Simulation summary

With GGA-PBE, we obtain for the (110) B2 iron rhodium surface (6.4 Å film) a net spin moment of 2.1 Bohr magnetons per atom.
With GGA-PBE, we obtain for the (100) surface of Fe6AlAsN2 in I-42m (7.8 Å film) a net spin moment of 0.9 Bohr magnetons per atom.
Calculations on TiIrBr6 in C2/c, no. 15 with rev-vdW-DF2 yield a net spin moment of 0.1 Bohr magnetons per atom.
Calculations on RhCo3 in P-6m2, no. 187 with RPBE yield a net spin moment of 1.4 Bohr magnetons per atom.
With GGA-PBE, we obtain for a (0001) film of RhPd2 (about 14 Å thick ({111} on the underlying cubic axes), with Ni for the outermost Pd) a net spin moment of 0.6 Bohr magnetons per atom.
Calculations on a 2D sheet of iron phosphorus trisulfide with RPBE yield a net spin moment of 0.7 Bohr magnetons per atom.
Calculations on Mn2FeNi in P4mm with GGA-PBEsol (remark: doubtful) yield a net spin moment of 0.5 Bohr magnetons per atom.
Calculations on the (10-10) CdMn3Te4 surface in P-3m1, no. 164 (3.7 Å film) with RPBE (remark: not the ground state) yield a net spin moment of 1.6 Bohr magnetons per atom.
With GGA-PBEsol, we obtain for the (001) iron monoboride surface in Pnma, no. 62 (5.9 Å film) a net spin moment of 0.9 Bohr magnetons per atom.
With LDA, we obtain for a slab model of the (0001) surface of Mg3Au (about 8 Å thick, with Mn for the outermost Mg) a net spin moment of 1.0 Bohr magnetons per atom.
Calculations on the (110) CoPtAgAl surface in F-43m, no. 216 (6.4 Å film) with GGA-PBEsol (remark: doubtful) yield a net spin moment of 0.3 Bohr magnetons per atom.
With GGA-PBE, we obtain for the (110) sodium iron trifluoride surface in Cmcm, no. 63 (6.0 Å film) a net spin moment of 0.8 Bohr magnetons per atom.
Calculations on a slab model of the (001) surface of gadolinium nitride (about 12 Å thick) with LDA yield a net spin moment of 3.5 Bohr magnetons per atom.
With GGA-PBEsol, we obtain for Heusler FeCo2Ge in Fm-3m, no. 225 a net spin moment of 1.4 Bohr magnetons per atom. Experimentally, it has a saturation moment per atom of 1.385 μB (full-Heusler).
Calculations on a slab model of the (110) surface of cobalt disilicide (about 9 Å thick, with Mo for the outermost Si) with GGA-PBEsol yield a net spin moment of 0.0 Bohr magnetons per atom.
Calculations on FeMo in Pm-3m with rSCAN yield a net spin moment of 1.1 Bohr magnetons per atom.
Calculations on a (100) film of Ni2MnGa (about 8 Å thick ({110} on the underlying tetragonal axes), with W for the outermost Mn) with GGA-PBEsol yield a net spin moment of 0.4 Bohr magnetons per atom.
Calculations on MnFeSSe in Pmm2, no. 25 with vdW-DF-cx yield a net spin moment of 0.4 Bohr magnetons per atom.
Calculations on the (10-10) surface of RhCo in R-3m (6.1 Å film) with GGA-PBEsol yield a net spin moment of 1.3 Bohr magnetons per atom.
Calculations on FeCu3 in P4/mmm with LDA yield a net spin moment of 0.6 Bohr magnetons per atom.
Calculations on VCrO2Cl2 in Pmm2 with PBEsol+U yield a net spin moment of 0.8 Bohr magnetons per atom.
With GGA-PBEsol, we obtain for FeCo2 in P-3m1, no. 164 a net spin moment of 1.9 Bohr magnetons per atom.
Calculations on the (0001) hcp nickel surface in P63/mmc, no. 194 (4.1 Å film) with GGA-PBE yield a net spin moment of 0.7 Bohr magnetons per atom.
With r²SCAN, we obtain for the (001) chromium diantimonide surface in Pnnm, no. 58 (4.7 Å film) (remark: not the ground state) a net spin moment of 1.1 Bohr magnetons per atom.
With GGA-PBEsol, we obtain for the (11-20) PdNi surface in R-3m, no. 166 (8.0 Å film) a net spin moment of 0.6 Bohr magnetons per atom.
Calculations on the (0001) Fe2PtNi9 surface in P-3m1, no. 164 (12.4 Å film) with GGA-PBE yield a net spin moment of 1.0 Bohr magnetons per atom.
Calculations on the (11-20) WCo surface in P-6m2, no. 187 (4.0 Å film) with RPBE yield a net spin moment of 0.7 Bohr magnetons per atom.
Calculations on a 2D sheet of CuC2N2S2 in P-1, no. 2 (2 layers) with GGA-PBEsol (remark: not the ground state; doubtful: the run may have ended in a false, metastable or unconverged electronic or spin state) yield a net spin moment of 0.0 Bohr magnetons per atom.
With GGA-PBE, we obtain for tetragonal rutile vanadium dioxide a net spin moment of 0.3 Bohr magnetons per atom.
With GGA-PBE, we obtain for the (111) L12 VPt3 surface (4.5 Å film) a net spin moment of 0.0 Bohr magnetons per atom.
With r²SCAN, we obtain for Ba2TiVS6 in P-3m1, no. 164 a net spin moment of 0.1 Bohr magnetons per atom.
With LDA, we obtain for MoRu2IrO8 in Pm, no. 6 a net spin moment of 0.0 Bohr magnetons per atom.